First-principles data

## trigonal Se (space group P3221)
PBE+D3(BJ) results
cell volume per atom: 24.4 Å³/atom
expt.: volume 27.10 Å³/atom (diffraction)

## 2H-CuGaO₂
MACE-MPA-0+D3(BJ) (machine-learned potential) results
cell volume per atom: 11.2 Å³/atom
expt.: CuGaO2 (R-3m): volume 11.32 Å³/atom (diffraction)

## SrSnBi₂ (space group #139), -0.8% uniaxial strain parallel to [110]
DFT (PBEsol) results
cell volume per atom: 30.1 Å³/atom

## orthorhombic ZnSb
MACE-MPA-0+D3(BJ) (machine-learned potential) results
cell volume per atom: 24.3 Å³/atom
expt.: volume 24.41 Å³/atom (diffraction)

## Ga2PAs (space group P3m1)
PET-OMAD-S+D3(BJ) (machine-learned potential) results
cell volume per atom: 20.7 Å³/atom

## defect chalcopyrite ZnGa₂Se₄
DFT (LDA) results
cell volume per atom: 22.9 Å³/atom

## HfZrO₄ (space group #65)
SevenNet-l3i5+D3(BJ) (machine-learned potential) results
cell volume per atom: 12.9 Å³/atom

## ZnCd5Te6 (space group P31m), -2% biaxial strain in the (0001) plane
Stillinger-Weber (force field) results
cell volume per atom: 32.2 Å³/atom

## ScAlN₂ (space group #12), (001)-plane biaxial strain: +2%
DFT (PBEsol) results
cell volume per atom: 10.1 Å³/atom

## Zr₂SSeTe₂ (space group #156)
optB88-vdW results
cell volume per atom: 27.6 Å³/atom

## Hf₃ZrC₄ (space group #65)
PET-MAD-S 1.6 (machine-learned potential) results
cell volume per atom: 12.7 Å³/atom

## PbSiS₂F₂ (space group #31)
rev-vdW-DF2 results
cell volume per atom: 20.6 Å³/atom

## Sn₂GeSiS₈ (space group #35)
MACE-MPA-0 (machine-learned potential) results
cell volume per atom: 21.7 Å³/atom

## NaSnP (space group #186), (101̄0)-plane biaxial strain: +2%
PET-OMAD-S (machine-learned potential) results
cell volume per atom: 25.8 Å³/atom

## HgZnTe2 (space group R3m), +1% biaxial strain in the (11-20) plane
PET-OMat-S+D3(BJ) (machine-learned potential) results
cell volume per atom: 32.0 Å³/atom

## SnGe₂Si₃N₈ (space group #6), (001)-plane biaxial strain: +2.4%
PET-OMAD-S (machine-learned potential) results
cell volume per atom: 12.3 Å³/atom